Simulation summary

Task: estimate the r2SCAN result for LiLuMgAs2 (P3m1).
Answer: volume per atom 21 Å3/atom

Task: estimate the r2SCAN result for HfNb3Re4C2 (P4mm).
Answer: volume per atom 14 Å3/atom

Task: estimate the r2SCAN result for La3Cu2Br2 (P-3m1).
Answer: volumetric mass density 6.15 g/cm³, E_compound − E_competing phases 48 meV atom⁻¹, cohesive energy of the solid 4.14 eV per atom and density of states at the Fermi energy 0.65 per eV per atom

Q: What does r2SCAN give for Na2SiSe3 (C2/m)?
A: The modulus of rigidity (G) is 6 GPa and the elastic modulus is 15 GPa.

Q: What does PBEsol, quasi-harmonic to first order give for La2Pt3Ge5 (Ibam)?
A: The mean linear thermal expansivity at 300 K calculated with the PBEsol functional is 12.2 ppm/K, the average α_L (PBEsol, 300–1000 K) is 12.7 ppm/K, the GGA-PBEsol mean Grüneisen coefficient at 300 K is 2.15 and the PBEsol thermal pressure coefficient at 300 K is 4.47 MPa/K.

In experiments on WS2 (P63/mmc), the band gap is 1.4 eV (indirect, bulk).
Task: estimate the HSE06 result for 2H-tungsten disulfide (P6_3/mmc).
Answer: calculated band-gap energy 1.6 eV

Task: estimate the r2SCAN result for NaMn3N4 (Pm-3m).
Answer: highest magnetic moment on any atom 3.20 μ_B, magnetization 0.42 T, magnitude of the spin polarization at the Fermi level 62 % and FM stabilisation energy against the most favourable competing order -40.7 meV per magnetic atom

Q: What does HSE06 give for LaBiO3 (R3c)?
A: The calculated band-gap energy is 4.5 eV.

Task: estimate the r2SCAN result for M'-dysprosium tantalate.
Answer: lowest hole effective mass in any crystal direction 1.29 mₑ, hole effective mass in the heaviest direction 4.08 mₑ, hole density-of-states effective mass 2.30 mₑ, splitting between the top two valence bands at the VBM 0.17 eV, minimum energy spacing between the highest and second-highest valence bands near the band edge 0.10 eV and absolute VBM offset between spin channels 0.00 eV

When Y4MnS7 (monoclinic, Y5S7 type, C2/m) is measured, the density is 3.89 g/cm³ (directly measured density).
Task: estimate the r2SCAN result for Y4MnS7 (Cm).
Answer: volumetric mass density 3.99 g/cm³, E_compound − E_competing phases 34 meV atom⁻¹ and cohesive energy of the solid 5.53 eV per atom

Q: What does r2SCAN+U give for Rb4Ag2Ti3F20 (I-4m2)?
A: The calculated minimum direct band gap is 0.60 eV.

Task: estimate the PBE result for EuBe3O4 (P-62c).
Answer: volumetric mass density 4.89 g/cm³, E_compound − E_competing phases 29 meV atom⁻¹ and cohesive energy of the solid 5.92 eV per atom

Task: estimate the r2SCAN result for LaTiOsO6 (C2/m).
Answer: highest magnetic moment on any atom 1.18 μ_B, magnetization 0.00 T and FM stabilisation energy against the most favourable competing order -110 meV per magnetic atom

Q: What does PBE give for NbAu2 (P6/mmm)?
A: The bulk elastic modulus is 180 GPa.

Q: What does HSE06 give for Na2CuP (P63/mmc)?
A: The formation energy per atom is -0.3 eV per atom.

As measured, UGeTe (I4/mmm) has an ordered moment of 1.5 μB (UGeTe type, for U).
Task: estimate the r2SCAN+rVV10 result for UGeTe (I4/mmm).
Answer: highest magnetic moment on any atom 2.21 μ_B, magnetization 0.00 T, magnitude of the spin polarization at the Fermi level 0.0 % and FM stabilisation energy against the most favourable competing order -8 meV per magnetic atom

Task: estimate the r2SCAN+rVV10 result for Ba2GeTe4 (I-42m).
Answer: magnetic moment per atom 0.0 Bohr magnetons per atom

Q: What does r2SCAN give for NaAuS4O14 (P21/c)?
A: The calculated band-gap energy is 2.4 eV.

Task: estimate the r2SCAN result for Ba2MnS3 (C222_1).
Answer: maximum altermagnetic spin splitting 0.15 eV, average altermagnetic spin splitting 0.036 eV and energy of the lowest non-altermagnetic order relative to the lowest altermagnetic order 1.1 meV per magnetic atom

Task: estimate the r2SCAN result for CsVI3 (P6_3/mmc).
Answer: calculated band-gap energy 2.2 eV

Task: estimate the HSEsol result for Rb2SiAs2 (Ibam).
Answer: volume per atom 31 Å3/atom

Task: estimate the PBE result for hexagonal BaVSe3 (P6_3/mmc).
Answer: magnetic moment per atom 0.2 Bohr magnetons per atom

Q: What does DFT (HSE06) give for FeCrO3 (R-3)?
A: The bandgap of the HSE06 calculation used as input to G0W0 is 2.79 eV.

Task: estimate the HSE06+D3 result for (ICl3O)(Cl2) (Cm).
Answer: calculated band-gap energy 3.2 eV

Q: What does r2SCAN with spin-orbit coupling give for Rb3Bi2Br9 (P1)?
A: The valley splitting at the valence band maximum (r2SCAN) is 0.000 meV.

Q: What does r2SCAN give for HoZn3 (Cmcm) (nonmagnetic calculation)?
A: The volumetric mass density is 8.35 g/cm³ and the density of states at the Fermi energy is 0.394 per eV per atom.

As measured, FeCl3 (R-3) has an ordered moment of 4.3 μB (for Fe, 4.2 K).
Task: estimate the r2SCAN+U result for ferric chloride (R-3c).
Answer: highest magnetic moment on any atom 4.01 μ_B, magnetization 0.00 T and FM stabilisation energy against the most favourable competing order -130.6 meV per magnetic atom

Q: What does r2SCAN+rVV10 give for Rb2CeO3 (C2/m)?
A: The formation energy per atom is -2.6 eV per atom.

Q: What does r2SCAN give for Ni2MnTeO6 (R3)?
A: The formation energy per atom is -1.3 eV per atom.

Q: What does r2SCAN give for Ba2WO5 (I4mm)?
A: The magnetic moment per atom is 0.0 Bohr magnetons per atom.

Q: What does r2SCAN give for SrLaCuO4 (I4mm)?
A: The formation energy per atom is -2.5 eV per atom.

As measured, Ge(TeO3)2 (P21/c) has a volume of 14.81 Å³/atom (293 K, diffraction).
Task: estimate the PBE result for Ge(TeO3)2 (P2_1).
Answer: volume per atom 15 Å3/atom